Simulation summary

| Formula | Symmetry | Case | lab value | Theory | Computed E_gap [eV] |
|---|---|---|---|---|---|
| GaNiV(112̄0) surface | P6̄m2, No. 187 | 8.1 Å thick | - | HSE06 | 0.00 |
| Cu₈Rh(110) surface | I4/mmm, No. 139 | 21.5 Å thick | - | PBEsol | 0.00 |
| Ni₁₄YLa₃ | R3m, No. 160 | - | - | r2SCAN+rVV10 | 0.00 |
| Ga₂Pd₂Ba₃(100) surface | Immm, No. 71 | 4.3 Å thick | - | r2SCAN | 0.00 |
| Mg₅Se₄Te | I4/m, No. 87 | - | - | r2SCAN | 2.06 |
| ScHOSe | P21/m | - | - | PBEsol | 1.22 |
| MoV₂Se₆ | C2/m, No. 12 | - | - | HISS | 0.00 |
| Ba₂SeTe(001) surface | Pmmn, No. 59 | 9.6 Å thick | - | HSE06 | 2.21 |
| Al₃Ga₂BSb₅As | Cm, No. 8 | - | - | HSE06 | 0.72 |
| Sc₂Te₃(001) surface | Fddd, No. 70 | 6.1 Å thick | - | HSE06 | 1.44 |
| In₃Pt₂RhMg₃(101̄0) surface | P6̄2m, No. 189 | 6.7 Å thick | - | PBEsol+DMFT | 0.00 |
| Mo₂V₃Nb₂(0001) surface | R3̄m, No. 166 | 18.7 Å thick | - | optB88-vdW | 0.00 |
| Sc3HfPd4 | R-3m | (11-20) surface, 11.6 Å film | - | PBEsol | 0.00 |
| V₆PdPtSi₂Ge₂ | Pm, No. 6 | - | - | MS-PBEl | 0.00 |
| Ta₂NbV₂C₅(110) surface | I4/mmm, No. 139 | 4.3 Å thick | - | r2SCAN+SOC | 0.00 |
| Ni₃PtFeMn | P4mm, No. 99 | - | - | HSEsol | 0.00 |
| NiIr₃ | - | (100) slab, thickness ≈ 8 Å | - | LDA | 0.00 |
| Sc2InS | R3m | (11-20) surface, 8.8 Å film | - | r2SCAN+SOC | 0.00 |
| Ni2CuSn4 | R-3m | (10-11) surface, 10.7 Å film | - | HISS | 0.00 |
| In₅Ag₂Sr | - | (010) slab, ~12 Å thick, indexed on the ordered crystal's axes | - | HSE06 | 0.00 |
| Cd₃MgSeTe₃(112̄0) surface | P3m1, No. 156 | 11.3 Å thick | - | HSE06 | 2.29 |
| Ta5WRu4 | P4/mmm | - | - | SOGGA | 0.00 |
| NiLaO₃(010) surface | C2/c, No. 15 | 5.4 Å thick | bulk NiLaO3 (R-3c): band gap 0 eV (a metal, no gap) | PBEsol | 0.00 |
| Ag4Al3 | - | (100) film, about 11 Å thick ({211} on the underlying cubic axes), with Li for the outermost Ag | - | LDA | 0.00 |